{"compound": "BaAg2Ge2", "space_group": "I4/mmm", "system": "+2.4% uniaxial strain along [100]", "method": "SevenNet-l3i5 (machine-learned potential)", "E(ε) − E(0) [meV atom⁻¹]": 2.205, "uniaxial normal stress (compression negative) [GPa]": 1.233}
{"compound": "Zr8V", "space_group": "I4/mmm", "system": "under biaxial strain of -3% in the (001) plane", "method": "DFT-r2SCAN", "remark": "doubtful", "E(ε) − E(0) [meV atom⁻¹]": 7.097}
{"compound": "CsBiTe2", "space_group": "R3m", "method": "DFT-HSE06", "heat of formation [eV/atom]": -0.68}
{"compound": "Sc2TiGe", "space_group": "Cmcm", "method": "WC", "density of states within about 0.2 eV of the Fermi energy [states/eV per atom]": 1.018, "spin polarisation in the vicinity of the Fermi level [%]": 0.17, "highest spin moment of any atom [μ_B]": 1.089}
{"compound": "Hf2PtS6", "space_group": "C2/m", "system": "P = 6 GPa", "method": "r²SCAN+D3(BJ)", "cell length a [angstrom]": 14.44, "lattice constant b [angstrom]": 3.545, "lattice parameter c [angstrom]": 6.913, "density [g/cm3]": 7.176, "mean nearest-neighbor separation [angstrom]": 2.444, "mean bond length between the Hf site and its 6 nearest neighbours [angstrom]": 2.506}
{"compound": "CoCuP", "space_group": "F-43m", "method": "optPBE-vdW", "heat of formation [eV/atom]": -0.16}
{"compound": "Cd4S2SeTe", "space_group": "P3m1", "system": "-3% axial strain in the [0001] direction", "method": "Stillinger-Weber (force field)", "lowest zone-center optical phonon frequency (negative if imaginary) [cm⁻¹]": 48.52}
{"compound": "NaLi2Rh3S6", "space_group": "R-3", "method": "DSH", "theoretical band gap [eV]": 2.40}
{"compound": "BaNiTe2O8", "space_group": "R-3", "system": "↑↑ spin arrangement", "method": "PBEsol0", "remark": "doubtful", "theoretical band gap [eV]": 3.05}
{"compound": "Nb10Mo", "space_group": "C2/m", "method": "DFT-r2SCAN", "mean atomic volume [Å3/atom]": 17.8}
{"compound": "Na9PTe3", "space_group": "Pm-3m", "method": "DFT-PBEsol", "theoretical minimum direct band gap [eV]": 0.756}
{"compound": "SbS2", "space_group": "C2/m", "system": "under biaxial strain of +1.5% in the (001) plane", "method": "r²SCAN+D3(BJ)", "cell length a [angstrom]": 15.50, "lattice constant b [angstrom]": 3.961, "lattice parameter c [angstrom]": 11.50, "density [g/cm3]": 4.285, "mean nearest-neighbor separation [angstrom]": 2.332, "min. S–1NN distance [angstrom]": 2.060}
{"compound": "LiAlC", "space_group": "P63/mmc", "method": "DFT (LDA)", "theoretical band gap [eV]": 1.93}
{"compound": "Lu2Ge2O5", "space_group": "P-3m1", "system": "on the lattice of Sc2Ge2O5", "method": "r²SCAN+rVV10", "hole eff. mass (directional harmonic avg.) [m0]": 1.145, "median photon energy hν for optical transitions [eV]": 5.292}
{"compound": "In2WBr6", "space_group": "Fm-3m", "method": "AM05", "density of states within about 0.2 eV of the Fermi energy [states/eV per atom]": 1.070}
{"compound": "Co5CuAl4", "space_group": "P4/mmm", "system": "P = 10 GPa", "method": "r²SCAN+rVV10", "magnetic moment per atom [Bohr magnetons per atom]": 0.14}
{"compound": "α-bismuth sesquioxide", "system": "under biaxial strain of +3% in the (001) plane", "method": "DFT-r2SCAN", "mean atomic volume [Å3/atom]": 17.4, "experiment": "unstrained Bi2O3 (P21/c): volume 16.51 Å³/atom (diffraction)"}
{"compound": "YbFe2O4", "space_group": "R-3m", "method": "DFT-HSE06", "remark": "4f moments left out", "magnetic moment per atom [Bohr magnetons per atom]": 1.43}
{"compound": "MgZrPdHg", "space_group": "F-43m", "method": "vdW-DF-cx", "density of states within about 0.2 eV of the Fermi energy [states/eV per atom]": 0.512, "Fermi velocity averaged over the Fermi surface [10⁵ m/s]": 5.060}
{"compound": "AgAl", "space_group": "P6/mmm", "system": "at the lattice parameters of AgIn", "method": "DFT-PBEsol", "R(589 nm) [%]": 82.04, "RI at 589 nm": 1.319, "optical extinction coefficient at a wavelength of 589 nm": 4.898, "RI at 193 nm": 0.711, "optical extinction coefficient at a wavelength of 193 nm": 1.380}
{"compound": "WReSe4", "system": "sheet", "method": "SCAN", "electron work function [eV]": 4.40}
{"compound": "cubic perovskite barium bismuth oxide", "system": "P = 2 GPa", "method": "LAK", "mean atomic volume [Å3/atom]": 16.9, "experiment": "BaBiO3 (C2/m) at ambient pressure: volume 16.35 Å³/atom (diffraction)"}
{"compound": "Hf2Ni3CuGa2", "space_group": "P3m1", "method": "PET-OMat-S (machine-learned potential)", "lowest zone-center optical phonon frequency (negative if imaginary) [cm⁻¹]": 91.76}
{"compound": "Pt2Ni", "space_group": "P-3m1", "method": "vdW-DF2", "density of states within about 0.2 eV of the Fermi energy [states/eV per atom]": 1.390, "Fermi velocity averaged over the Fermi surface [10⁵ m/s]": 3.259, "spin polarisation in the vicinity of the Fermi level [%]": -56.03, "highest spin moment of any atom [μ_B]": 0.922}